Relaxed structures from a DFT study of AlAs (F-43m) with Zn on 3.12% of the Al sites (6.8×10²⁰ cm⁻³); periodic array of neutral dopants, at the undoped r2SCAN lattice

They can include metastable forms, forms that only their symmetry keeps from distorting, and reference structures, such as a clean host or a free molecule. Many lattices were held, and may come from another functional.

A doped cell (31 Al, 32 As and 1 Zn atoms), relaxed in r2SCAN on the undoped crystal's lattice:
64
Lattice="11.3574 0 0 0 11.3574 0 0 0 11.3574" pbc="T T T"
Zn 0 0 0
Al 5.679 0 0
Al 2.828 2.828 0.016
Al 0 5.679 0
Al 5.679 5.679 0
Al 8.529 8.529 0.016
As 1.417 1.417 1.417
As 7.103 1.419 1.419
As 4.261 4.261 1.419
As 9.939 4.255 1.419
As 1.419 7.103 1.419
As 7.096 7.096 1.419
As 4.255 9.939 1.419
As 9.94 9.94 1.417
Al 2.828 0.016 2.828
Al 0.016 2.828 2.828
Al 5.679 2.836 2.836
Al 2.836 5.679 2.836
Al 8.521 5.678 2.836
Al 5.678 8.521 2.836
Al 11.342 8.529 2.828
Al 8.529 11.342 2.828
As 4.261 1.419 4.261
As 9.939 1.419 4.255
As 1.419 4.261 4.261
As 7.099 4.258 4.258
As 4.258 7.099 4.258
As 9.938 7.096 4.261
As 1.419 9.939 4.255
As 7.096 9.938 4.261
Al 0 0 5.679
Al 5.679 0 5.679
Al 2.836 2.836 5.679
Al 8.521 2.836 5.678
Al 0 5.679 5.679
Al 5.679 5.679 5.679
Al 2.836 8.521 5.678
Al 8.521 8.521 5.679
As 1.419 1.419 7.103
As 7.096 1.419 7.096
As 4.258 4.258 7.099
As 9.938 4.261 7.096
As 1.419 7.096 7.096
As 7.099 7.099 7.099
As 4.261 9.938 7.096
As 9.939 9.939 7.103
Al 8.529 0.016 8.529
Al 5.678 2.836 8.521
Al 11.342 2.828 8.529
Al 2.836 5.678 8.521
Al 8.521 5.679 8.521
Al 0.016 8.529 8.529
Al 5.679 8.521 8.521
Al 2.828 11.342 8.529
As 4.255 1.419 9.939
As 9.94 1.417 9.94
As 1.419 4.255 9.939
As 7.096 4.261 9.938
As 4.261 7.096 9.938
As 9.939 7.103 9.939
As 1.417 9.94 9.94
As 7.103 9.939 9.939
Al 8.529 2.828 11.342
Al 2.828 8.529 11.342
